DFT results

HSE06+D3 predicts that C2H5O3Re [P21/c] (at 3 GPa) has a cell length a of 6.115 Å, a b-axis lattice constant of 4.786 Å, a c lattice constant of 14.95 Å, a density of 4.173 g/cm³, an average nearest-neighbor distance of 1.312 Å and a shortest bond length from O to its first coordination sphere of 1.703 Å. In experiments on C2H5O3Re (P21/c), a = 6.421 Å (single crystal, 150 K, single-crystal X-ray diffraction, on the paper's own axes).
DFT-HSE06 predicts that PbMoF6 [P312] (+1.5% uniaxial strain parallel to [0001]) has a cell length a of 5.454 Å, a c lattice constant of 5.472 Å, a density of 4.914 g/cm³, an average nearest-neighbor distance of 2.024 Å, a shortest bond length from F to its first coordination sphere of 1.959 Å and a distance from fluorine to the furthest atom in its first coordination sphere of 1.959 Å.
DFT-HSE06 predicts that Cu6SnMoS8 [F-43m] has a cell length a of 10.88 Å, a density of 4.398 g/cm³, an average nearest-neighbor distance of 2.302 Å, a shortest bond length from Cu to its first coordination sphere of 2.325 Å and a distance from copper to the furthest atom in its first coordination sphere of 2.326 Å. Measurements on Cu6SnMoS8 (hemusite) find a density of 4.47 g/cm³.
DFT-PBEsol gives Mg2GdAg [I4/mmm] (at 1.5 GPa) a cell length a of 4.890 Å, a c lattice constant of 6.954 Å, a density of 6.267 g/cm³, an average nearest-neighbor distance of 3.000 Å, a shortest bond length from Gd to its first coordination sphere of 3.000 Å and a distance from gadolinium to the furthest atom in its first coordination sphere of 3.000 Å.
DFT-r2SCAN predicts that α-yttrium pyrosilicate (-0.5% uniaxial strain parallel to [001]) has a cell length a of 6.620 Å, a b-axis lattice constant of 6.642 Å, a c lattice constant of 11.97 Å, a density of 4.381 g/cm³, an average nearest-neighbor distance of 1.732 Å and a shortest bond length from Y to its first coordination sphere of 2.185 Å. In the lab, Y2Si2O7 (P-1) shows a = 6.587, b = 6.639, c = 12.032 Å (X-ray powder diffraction, on the paper's own axes). In the lab, unstrained Y2Si2O7 (α, P-1) shows a density of 4.18 g/cm³ (theoretical (X-ray) density).
DFT-r2SCAN predicts that In2Al2P3Sb [R3m] has a cell length a of 4.115 Å, a c lattice constant of 40.94 Å, a density of 4.134 g/cm³, an average nearest-neighbor distance of 2.482 Å, a shortest bond length from P to its first coordination sphere of 2.358 Å and a distance from phosphorus to the furthest atom in its first coordination sphere of 2.571 Å.
r2SCAN+D3(BJ) gives Hf2ZrSeTe5 [P3m1] a cell length a of 3.930 Å, a c lattice constant of 20.03 Å, a density of 7.221 g/cm³ and an average nearest-neighbor distance of 2.838 Å.
rVV10 gives urea phase IV (CH4N2O) (at 2 GPa) (remark: doubtful) a cell length a of 3.497 Å, a b-axis lattice constant of 7.222 Å and a relative volume change of -9.011 %.
DFT-r2SCAN gives Li2CdSiS2Se2 [Fmm2] a cell length a of 7.868 Å, a b-axis lattice constant of 8.039 Å, a density of 3.533 g/cm³ and an average nearest-neighbor distance of 2.301 Å.
DFT-HSE06 predicts that Ca2TeF2 [P-3m1] (under biaxial strain of -0.5% in the (11-20) plane) has a cell length a of 4.165 Å, a c lattice constant of 6.944 Å, a density of 3.892 g/cm³, an average nearest-neighbor distance of 2.433 Å, a shortest bond length from F to its first coordination sphere of 2.266 Å and a distance from fluorine to the furthest atom in its first coordination sphere of 2.541 Å.
rev-vdW-DF2 predicts that SnVMoS6 [P3m1] (at 4 GPa) has a cell length a of 3.355 Å, a c lattice constant of 16.38 Å, a density of 4.763 g/cm³, an average nearest-neighbor distance of 2.438 Å, a shortest bond length from Mo to its first coordination sphere of 2.438 Å and a distance from molybdenum to the furthest atom in its first coordination sphere of 2.438 Å.
DFT-HSE06 predicts that Al3AuO6 [P-1] has a cell length a of 2.973 Å, a b-axis lattice constant of 5.041 Å, a c lattice constant of 6.898 Å, a density of 6.204 g/cm³, an average nearest-neighbor distance of 1.829 Å and a shortest bond length from Au to its first coordination sphere of 1.960 Å.